Simulation summary

Calculations on Lu3ScSb4 [Pm-3m] (+3% uniaxial strain along [111]) with PBEsol yield a reflectance at 589 nm of 44.84 %, a refractive index at 589 nm of 3.614, an extinction coefficient at 589 nm of 2.218, a refractive index at 193 nm of 1.475 and an extinction coefficient at 193 nm of 2.098. Calculations on tetragonal BaPbSr [P4/nmm] with HSE06 (remark: without LO-TO splitting) yield a top optical phonon of 131 cm-1. With PBEsol, we obtain for PbZrO3 [R-3] a calculated smallest direct gap of 3.244 eV. As measured, Ag3Sn (ε, Pmmn) has a formation enthalpy of -16.7 kJ/mol (298 K, nominal composition Ag0.744Sn0.256, tin solution calorimetry). Calculations on Ag3Sn [Imm2] with PBEsol yield an energy of formation of -0.01 eV/atom. When AlGeMn (Cu2Sb type, P4/nmm) is measured, the saturation moment per atom is 0.567 μB (spontaneous moment). Calculations on orthorhombic AlGeMn [Pmmn] (uudd state) with r2SCAN yield a net moment of 0.00 μB/atom. With PBEsol, we obtain for Ga4NPAs2 [P-4m2] a bulk modulus of 88 GPa. With SevenNet-0 (machine-learned potential), we obtain for rhombohedral ordered Cd0.875Hg0.125Se0.125Te0.875 [R3m] an energy of formation of -0.46 eV/atom. Calculations on orthorhombic ordered Ga0.625Al0.375Sb [Amm2] with r2SCAN (remark: doubtful) yield a mean electron mass of 0.06 m_e. Calculations on MgNbFeAl [F-43m] (on the lattice of MgNbRuAl) with HSE06 yield a calculated smallest direct gap of 1.522 eV and a largest spin moment on one atom of 0.001 μB. With r2SCAN50, we obtain for Al3VO7 [R3m] (on the lattice of Ga3VO7) a calculated smallest direct gap of 8.348 eV. With PBEsol0, we obtain for monoclinic C3H3BrN2S3 [P21/m] a calculated smallest direct gap of 3.069 eV. Experiment gives B2Co3Ho (phase not stated) an ordered moment of 5.08 μB (for Ho, 4.5 K, neutron diffraction). Calculations on hexagonal B2Co3Ho [P6/mmm] with PBEsol yield a largest spin moment on one atom of 3.744 μB. Calculations on monoclinic SnTe4Y2 [Cm] (under 2 GPa pressure) with TASK yield a hole mass (harmonic mean over directions) of 0.592 m_e. With r2SCAN+D3(BJ), we obtain for C2I4O2Pt2 [C2/c] (at 2 GPa) (remark: doubtful) a hole mass (harmonic mean over directions) of 1.662 m_e. With r2SCAN, we obtain for orthorhombic Al6Nb2Ta3 [Cmmm] a density of states within about 0.4 eV of the Fermi level of 0.495 states/eV per atom. Experimentally, GeSe (Pnma) has a volume of 22.91 Å³/atom (diffraction). With r2SCAN, we obtain for hexagonal GeSe [P63/mmc] a volume of 22.7 Å³/atom. With MS-PBEl, we obtain for trigonal ordered Ba0.5Sr0.5LiP [P-3m1] a calculated smallest direct gap of 1.574 eV. Calculations on orthorhombic AuKS2 [Cmcm] with r2SCAN yield a volume of 31.6 Å³/atom. With PBEsol+DMFT, we obtain for L12 Pt3V (under 1.5 GPa pressure) a largest lasting moment of a d shell in the paramagnet of 1.286 μB, a largest instantaneous moment of a d shell of 2.184 μB and a mass enhancement of the quasiparticles of 2.013. With EAM (force field), we obtain for trigonal Al2CuNi3 [P3m1] (-2.4% (11-20) biaxial strain) (remark: doubtful: it relaxed to a cell whose proportions differ from the given one's by over 8%) an energy relative to the unstrained cell of 6.035 meV/atom and a mean in-plane stress, positive in tension of -3.288 GPa. With r2SCAN+SOC, we obtain for cubic Pd3V [Pm-3m] (remark: doubtful: the cells may be in different spin or electronic states, so their differences needn't come from the stated change) a net moment of 0.35 μB/atom. Calculations on rhombohedral MgO3V [R-3] (spin-polarized, FM) with PBEsol (remark: doubtful: the cell is unstable against strain in DFT) yield an elastic constant C11 of 293.7 GPa, an elastic constant C12 of 138.7 GPa, an elastic constant C13 of 117.6 GPa, an elastic constant C33 of 271.7 GPa and an elastic constant C44 of -240.0 GPa. With r2SCAN+D3(BJ), we obtain for Zr3Hf2S7Se3 [P3m1] an energy of formation of -1.78 eV/atom. Calculations on ScIn5B2N8 [P3m1] with LDA (remark: doubtful: it includes the strain energy of another functional's geometry) yield an energy of formation of -0.46 eV/atom.